Computed values

DFT (PBEsol) predicts that the tantalum molybdenum tungsten carbide Ta₂MoWC₃ in R3m has a resistivity at 300 K of 51.0 μΩ cm. r2SCAN meta-GGA predicts that the lutetium copper silver oxide Lu₃CuAg₂O₆ in C2/m has a volume of 15.2 Å³/atom. r2SCAN meta-GGA predicts that intermetallic HgSnBi₂ in I-42d has a density of 7.940 g/cm³, a mean distance to the nearest neighbour of 2.918 Å, a lattice constant a of 6.788 Å, a lattice constant c of 13.38 Å and a mean distance from the Hg site to its 4 nearest neighbours of 2.909 Å. DFT (PBEsol) gives Al₃AsGaN₃ in Cm (external pressure of 4 GPa) (remark: without LO-TO splitting) a highest zone-center phonon of 654 cm-1. r2SCAN meta-GGA predicts that S₃Se₂Sn₅ in C2/m has a volume of 25.6 Å³/atom. PET-OMat-S (machine-learned potential) predicts that the rubidium sodium hafnium sulfide Rb₂Na₂HfS₄ in C222 (remark: without LO-TO splitting) has a highest zone-center phonon of 361 cm-1. HSE06 hybrid DFT predicts that the zirconium aluminum germanide ZrAl₂Ge in I4/mmm has a calculated band gap of 0.00 eV. DFT (PBEsol) gives intermetallic Hf₄ZrCu in P4/mmm a formation energy of -0.05 eV/atom. PET-OMAD-S+D3(BJ) (machine-learned potential) gives zirconium disulfide (ZrS₂) in R-3m ((0001) in-plane biaxial strain of -1%) (remark: without LO-TO splitting) a highest zone-center phonon of 361 cm-1. When unstrained ZrS2 (1T trigonal, P-3m1) is measured, the highest zone-centre phonon is 334 cm⁻¹ (300 K, micro-Raman spectroscopy). r2SCAN+D3(BJ) gives Tl2O2ClI in Pmm2 a lowest optical phonon at the zone centre (negative if imaginary) of 26.13 cm⁻¹. DD-r2SCANH gives hexagonal gallium(III) sulfide ((0001) in-plane biaxial strain of +1%) a calculated band gap of 3.51 eV. As measured, unstrained Ga2S3 (α) has a band gap of 3.42 eV (77 K, transmission and reflectivity). rev-vdW-DF2 gives Al₂As₃In₂P in P-4m2 ((110) biaxial strain, ε∥ = +2%, ε⊥ = 0) an energy relative to the unstrained cell of 8.373 meV/atom and a mean in-plane stress, positive in tension of 2.500 GPa. HSE06 hybrid DFT predicts that the ruthenium platinum gallium germanide RuPtGaGe in F-43m (remark: doubtful: it includes the strain energy of another functional's geometry) has a formation energy of -0.31 eV/atom. DFT (PBEsol) predicts that GeMoSi in P3₂12 has a bulk modulus of 200 GPa. DFT-LDA gives SnSi7 in I-42m (at 2 GPa) a calculated smallest direct gap of 0.496 eV. DD-r2SCANH predicts that LaAlSeS in Pm has a calculated band gap of 0.86 eV. r2SCAN meta-GGA gives rhombohedral Al4C3 in R-3m (+1.5% biaxial strain in the (11-20) plane) an energy relative to the unstrained cell of 5.948 meV/atom and a mean in-plane stress, positive in tension of 5.490 GPa. PET-OMAD-S (machine-learned potential) gives the titanium aluminum carbide Ti₂AlC in R-3m a formation energy of -0.74 eV/atom. DFT (PBEsol) predicts that intermetallic Pt₂Cu in C2/c has a calculated band gap of 0.00 eV. r2SCAN+D3(BJ) predicts that MoSTe in Cm (+3% uniaxial strain along [010], other dimensions held) has an energy relative to the unstrained cell of 9.661 meV/atom and a uniaxial stress, positive in tension of 4.508 GPa. TM predicts that the beryllium copper bromide BeCu₂Br₄ in I-42m has a volume of 22.8 Å³/atom. r2SCAN meta-GGA gives intermetallic SrTaIr₂Al in I-4m2 (lattice fixed to that of SrHfIr₂Al) a calculated band gap of 0.00 eV. DFT (PBEsol) predicts that Al₄As₄InSb in R3m ((11-20) in-plane biaxial strain of +0.5%) has a lowest optical phonon at the zone centre (negative if imaginary) of 36.64 cm⁻¹. DFT (PBEsol) gives ScInS2 in R3m a lowest optical phonon at the zone centre (negative if imaginary) of 47.78 cm⁻¹. DFT (PBEsol) gives the potassium sodium antimonide KNa₂Sb in Fm-3m a lattice constant a of 7.674 Å, a density of 3.040 g/cm³ and a mean distance to the nearest neighbour of 3.323 Å. In experiments on KNa2Sb (Fm-3m), a = 7.727 Å (X-ray diffraction). HSE06 hybrid DFT gives intermetallic CaYPt₂ in P4/mmm (+0.75% uniaxial strain parallel to [001]) a density of states within about 0.2 eV of the Fermi level of 0.419 states/eV per atom, an energy relative to the unstrained cell of 0.159 meV/atom and a uniaxial stress, positive in tension of 0.709 GPa. SevenNet-l3i5 (machine-learned potential) predicts that ScCo2BSi in I4mm (remark: without LO-TO splitting) has a highest zone-center phonon of 549 cm-1. DFT (PBEsol) gives BaLaTeS in C2/m a density of states within about 0.4 eV of the Fermi level of 0.473 states/eV per atom, a shear modulus (Hill average) of 28.24 GPa, a Young's modulus (Hill average) of 71.81 GPa, a highest zone-centre vibration of the computed cell of 208.6 cm⁻¹, an energy of mixing from BaLaTe2 and BaLaS2 in the R-3m structure of 52.47 meV/atom and a Poisson's ratio (Hill average) of 0.271. PET-OMat-S (machine-learned potential) predicts that Ba₂O₆SbV in Fm-3m has a volume of 13.9 Å³/atom. HSE06 hybrid DFT predicts that the cesium barium fluoride CsBaF₃ in R3c (lattice fixed to that of FrBaF₃) has a calculated band gap of 7.55 eV. DFT-LDA gives Si4GeSn3 in Cmm2 a lowest optical phonon at the zone centre (negative if imaginary) of 59.86 cm⁻¹. BEEF-vdW predicts that intermetallic YNi₃Al₄ in Im-3m has a calculated band gap of 0.00 eV.